Simulation summary

PBEsol run on TiSnSb in Fddd finished: average volume per atom = 21 A^3/atom [observed: volume 21.56 Å³/atom (diffraction)]
PBEsol run on trigonal Pd3AgCu4In4 in P3m1 finished: average volume per atom = 16 A^3/atom